PBEsol run on PdFe (P-6m2, #187) finished: ρ = 10.15 g cm⁻³, average nearest-neighbor distance = 2.637 Å, cell length a = 2.679 Å, c-axis length = 4.271 Å, average nearest-neighbor distance at the 12-coordinate Pd site = 2.658 Å
PET-OMat-S (machine-learned potential) run on Ge3Si5C5Sn3 (R3m), +4.5% biaxial strain in the (0001) plane finished: cell volume per atom = 17.8 A^3/atom
PET-MAD-S 1.6 (machine-learned potential) run on BaSrTi2O6 (Amm2) finished: cell volume per atom = 12.5 A^3/atom
PBEsol run on FeCoNi (I4mm, #107), (100) plane strained biaxially by +2%, remaining dimensions unchanged finished: density of states N(E) averaged over approximately EF ± 0.2 eV = 1.133 states/eV per atom, mean Fermi velocity ⟨vF⟩ = 2.575 10⁵ m/s, near-EF spin polarization = -70.17 %, maximum local spin moment = 2.645 μ_B
PBE run on Si3Ge2C3 (Cmm2, #35), (001) in-plane biaxial strain of +0.75% finished: largest C–ligand distance in the first coordination shell = 2.086 Å, strain along the (001) plane normal = -0.556 %
SevenNet-0 (machine-learned potential) run on δ1-molybdenum mononitride finished: softest optical mode frequency at q = 0 (negative if unstable) = 213.7 1/cm
PBEsol run on tantalum arsenide (P63mc, #186) finished: cell volume per atom = 18.0 A^3/atom
LDA run on Co2Ni5Al7 (P2/m, #10), (010) plane strained biaxially by +2.4%, remaining dimensions unchanged finished: average nearest-neighbor distance = 2.478 Å, minimum distance from Al to its nearest neighbors = 2.465 Å, largest Al–ligand distance in the first coordination shell = 2.951 Å
rev-vdW-DF2 run on In3Ga2P4As (R3m, #160), [0001] axis strained uniaxially by +1.5% (remark: doubtful: the gap is so narrow that the bands may be crossed or inverted) finished: calculated band-gap energy = 0.07 eV
PBE0@PBE run on matlockite-type SrFCl (P4/nmm, #129) finished: calculated band-gap energy = 8.12 eV
PBEsol run on C14 ZrMn2 (P63/mmc, #194), [11-20] axis strained uniaxially by +1.5% finished: average lateral strain = -0.611 %
PBEsol run on ScAl7N8 (Cm), +3% shear strain between [100] and [001] finished: average nearest-neighbor distance = 1.897 Å, minimum distance from Sc to its nearest neighbors = 2.037 Å, largest Sc–ligand distance in the first coordination shell = 2.065 Å
LDA run on PTaBr8 (P2/m) (remark: doubtful: it includes the strain energy of another functional's geometry) finished: formation energy from the elements = -0.89 eV atom⁻¹
HSE06 run on HfPtS4 (C2/m) finished: calculated band-gap energy = 1.37 eV
PBE run on SrSnTi2O6 (P4/mmm, #123) finished: effective mass of electrons = 0.62 m0
PBE run on SnGeSe2 (R-3m), +1% biaxial strain in the (0001) plane, other dimensions held finished: energy difference ΔE with respect to the unstrained lattice = 1.883 meV/atom, average of the two in-plane principal stresses (tension taken as positive) = 1.162 GPa
rev-vdW-DF2 run on VPbS2 (P63/mmc, #194), (11-20) in-plane biaxial strain of -1% finished: cell volume per atom = 20.2 A^3/atom
PBE run on AgCuAl3 (R3m, #160) finished: cell volume per atom = 15.7 A^3/atom
LDA run on GaInN2 (P-4m2), at 1.5 GPa finished: calculated band-gap energy = 0.43 eV; vs experiment: In0.5Ga0.5N (alloy, wurtzite, P63mc): band gap 1.75 eV (film, 295 K, optical absorption)
PET-MAD-S 1.6 (machine-learned potential) run on ZrTi3Ge4Si4 (C2, #5) (remark: without LO-TO splitting) finished: ω_max(Γ) = 368 1/cm
PBE+D3(BJ) run on Al2SeS (P-3m1), on the lattice of Ga2SeS finished: calculated lowest direct band-gap energy E_dir = 2.152 eV
PBE run on alpha-MnS (Fm-3m), on the lattice of MnSe (remark: doubtful) finished: net magnetization = 2.37 μ_B/atom
MACE-MPA-0 (machine-learned potential) run on Ag2Cu3AuSn2 (Pm) finished: Hill-averaged shear modulus GH = 17.32 GPa, E_Hill = 48.59 GPa
LDA run on TiHf2NbO8 (Cmm2, #35), shear strain of +1.5% between the [001] and [100] directions (remark: doubtful) finished: density of states N(E) averaged over approximately EF ± 0.4 eV = 0.352 states/eV per atom, near-EF spin polarization = 35.84 %
SevenNet-l3i5 (machine-learned potential) run on BN (F-43m) finished: formation energy from the elements = -1.24 eV atom⁻¹; vs experiment: formation enthalpy -266.1 kJ/mol (cubic (c-BN), 298 K)
PBE0 run on β-chromium phosphate, (001) in-plane biaxial strain of +1.5% (remark: not the ground state) finished: maximum local spin moment = 2.894 μ_B; vs experiment: unstrained CrPO4 (Cmcm): ordered moment 2.55 μB (for Cr, 5 K, powder neutron diffraction)
PBE+D4 run on RbP2BiSe6 (P21, #4) (remark: doubtful) finished: effective mass of electrons = 1.00 m0
PBEsol run on Ge3Si3N8 (Pm, #6) finished: hole conductivity effective mass (directional harmonic mean) = 1.293 m0
r²SCAN run on NbMoN2 (P-6m2, #187), P = 5 GPa finished: density of states N(E) averaged over approximately EF ± 0.2 eV = 0.377 states/eV per atom
LAK run on HfZrV2Si4 (Pmm2, #25) finished: calculated band-gap energy = 0.00 eV
rev-vdW-DF2 run on Hf3ZrS8 (C2/m, #12), [001] axis strained uniaxially by +1% finished: cell volume per atom = 21.8 A^3/atom
r²SCAN run on ditantalum silicide (I4/mcm, #140) finished: softest optical mode frequency at q = 0 (negative if unstable) = 109.5 1/cm